formula; symmetry; case; theory; volume [Å³ per atom]; experimental value
rhombohedral CdTl4P4Se; #160; +3.6% uniaxial strain along [1-100]; PBEsol; 28; -
cubic bismuth telluride BiTe; #225; -; BEEF-vdW; 35; volume 33.85 Å³/atom (diffraction)
tetragonal intermetallic TaNbW6; #123; +1% biaxial strain in the (001) plane; PBEsol; 16; -
tetragonal CO2; #136; at 1 GPa; r2SCAN+D3(BJ); 13; CO2 (Pa-3) at ambient pressure: volume 14.82 Å³/atom (150 K, diffraction)
rhombohedral scandium hafnium nitride Sc3Hf2N4; #166; -1% uniaxial strain along [0001]; r2SCAN+D3(BJ)-ATM; 13; -
tetragonal intermetallic LaAu2Cd2; #139; -; PBEsol; 23; -
tetragonal intermetallic Fe4Pt6CoNi; #123; -; r2SCAN; 14; -
trigonal potassium magnesium cobalt hydride K2MgCoH6; #164; at 7.5 GPa; r2SCAN+rVV10; 11; -
cubic Sc3GeN; #221; at 6 GPa; HSE12; 16; -
Rb2O8IBr; I-4m2; at 7.5 GPa; PET-OMAD-S (machine-learned potential); 16; -
tetragonal La2Pt2CuAuZn4; #115; -; PBEsol; 19; -
delta′-Ti2N; -; -; PBEsol; 12; volume 12.58 Å³/atom (diffraction)
orthorhombic beryllium carbide Be2C3; #58; -; PBEsol; 8; -
hexagonal intermetallic Ti5Ta; #189; -1.2% uniaxial strain along [0001]; HSE12s; 17; -
K2TlPO4; Imm2; +1.5% biaxial strain in the (001) plane; PBEsol; 17; -
rhombohedral scandium molybdenum oxide Sc6MoO12; #148; -; PBEsol0; 11; -
monoclinic Li4SiGeS6; #8; +3% biaxial strain in the (001) plane; vdW-DF-cx; 21; -
orthorhombic Si2BiO3; #63; -; LDA; 18; -
monoclinic intermetallic Ti2Pd7; #12; -; PBEsol; 15; -
rhombohedral intermetallic Co2PtAl4; #160; R3m order with 50% unlike pairs; r2SCAN; 14; -
cubic rubidium palladium hydride Rb2PdH6; #225; -0.5% biaxial strain in the (001) plane; PBEsol; 17; -
LuScSi; I4/mmm; -2% biaxial strain in the (001) plane; PBEsol; 20; -
tetragonal intermetallic ZrPd5Ga; #123; -; r2SCAN; 16; -
tetragonal titanium manganese cadmium carbide Ti2MnCdC; #123; -; SevenNet-l3i5 (machine-learned potential); 14; -